Computed values

Measurements on HgS (cinnabar, P3121) find a longitudinal speed of sound of 2.4 km/s and a transverse speed of sound of 1.27 km/s. Measurements on HgS (phase not stated) find a Debye temperature of 152 K (calorimetric, extrapolated to 0 K).
Q: What does PET-OMAD-S (machine-learned potential) give for β-HgS (space group F-43m)?
A: The longitudinal wave speed cL in a polycrystal is 3.183 km s⁻¹, the polycrystalline transverse sound velocity is 1.362 km s⁻¹ and the Debye temperature derived from elastic moduli is 156.0 K.

Task: estimate the rev-vdW-DF2 result for L12 Pd₃Sn (fixed Pd₃Pb cell).
Answer: longitudinal wave speed cL in a polycrystal 4.084 km s⁻¹, polycrystalline transverse sound velocity 2.076 km s⁻¹ and Debye temperature derived from elastic moduli 267.2 K

Experimentally, unstrained AlAs (F-43m) has a longitudinal speed of sound of 5.7 km/s (approximate, derived from GaAs/AlAs superlattice line frequencies with elastic model, along growth axis, Raman folded acoustic phonons). Experimentally, unstrained AlAs (sphalerite, F-43m) has a Debye temperature of 417 K.
Task: estimate the DFT-PBEsol result for B3 aluminium arsenide (uniaxially strained by +0.75% along [111]).
Answer: longitudinal wave speed cL in a polycrystal 5.799 km s⁻¹, polycrystalline transverse sound velocity 3.279 km s⁻¹ and Debye temperature derived from elastic moduli 381.8 K

Experiment gives unstrained ZnO (wurtzite, P63mc) a transverse speed of sound of 2.833 km/s (single crystal, 293 K, Hill average from single-crystal constants, ultrasonic pulse). Experiment gives unstrained ZnO (zincite, P63mc) a longitudinal speed of sound of 6.4 km/s and a Debye temperature of 410 K (from elastic constants).
Q: What does DFT-PBEsol give for ZnO (space group F-43m) (-3% biaxial strain in the (111) plane)?
A: The longitudinal wave speed cL in a polycrystal is 5.983 km s⁻¹, the polycrystalline transverse sound velocity is 2.428 km s⁻¹ and the Debye temperature derived from elastic moduli is 363.8 K.

Q: What does PET-OMAD-S (machine-learned potential) give for cubic mercury difluoride?
A: The longitudinal wave speed cL in a polycrystal is 3.493 km s⁻¹, the polycrystalline transverse sound velocity is 0.864 km s⁻¹ and the Debye temperature derived from elastic moduli is 121.4 K.

Task: estimate the DFT-PBEsol result for BaSr3F8 (space group Pm-3m).
Answer: longitudinal wave speed cL in a polycrystal 4.973 km s⁻¹, polycrystalline transverse sound velocity 2.641 km s⁻¹ and Debye temperature derived from elastic moduli 343.2 K

Q: What does DFT-PBEsol give for cubic ruthenium diselenide (at 6 GPa)?
A: The longitudinal wave speed cL in a polycrystal is 6.264 km s⁻¹, the polycrystalline transverse sound velocity is 3.580 km s⁻¹ and the Debye temperature derived from elastic moduli is 463.3 K.

Task: estimate the PET-MAD-S 1.6 (machine-learned potential) result for AuCu3-type YIn3 (space group Pm-3m).
Answer: longitudinal wave speed cL in a polycrystal 3.486 km s⁻¹, polycrystalline transverse sound velocity 1.911 km s⁻¹ and Debye temperature derived from elastic moduli 218.3 K

Task: estimate the PET-OMAD-S (machine-learned potential) result for rock-salt strontium monoselenide (space group Fm-3m).
Answer: longitudinal wave speed cL in a polycrystal 4.047 km s⁻¹, polycrystalline transverse sound velocity 2.398 km s⁻¹ and Debye temperature derived from elastic moduli 255.2 K

In the lab, Rh (Fm-3m) at ambient pressure shows a transverse speed of sound of 3.64 km/s and a Debye temperature of 480 K (compiled low-temperature limit). In the lab, Rh (fcc, Fm-3m) at ambient pressure shows a longitudinal speed of sound of 6194 m/s.
Q: What does PET-OMAD-S (machine-learned potential) give for face-centered cubic metallic rhodium (at 20 GPa)?
A: The longitudinal wave speed cL in a polycrystal is 7.220 km s⁻¹, the polycrystalline transverse sound velocity is 4.096 km s⁻¹ and the Debye temperature derived from elastic moduli is 581.1 K.

Experimentally, AlSb (F-43m) has a longitudinal speed of sound of 4.85 km/s (298 K), a transverse speed of sound of 2.84 km/s and a Debye temperature of 292 K.
Q: What does DFT-PBEsol give for B3 aluminium antimonide?
A: The longitudinal wave speed cL in a polycrystal is 4.684 km s⁻¹, the polycrystalline transverse sound velocity is 2.628 km s⁻¹ and the Debye temperature derived from elastic moduli is 283.0 K.

Q: What does DFT-PBEsol give for AlBP2 (space group P3m1) (+1% biaxial strain in the (11-20) plane)?
A: The longitudinal wave speed cL in a polycrystal is 8.718 km s⁻¹, the polycrystalline transverse sound velocity is 5.255 km s⁻¹ and the Debye temperature derived from elastic moduli is 686.5 K.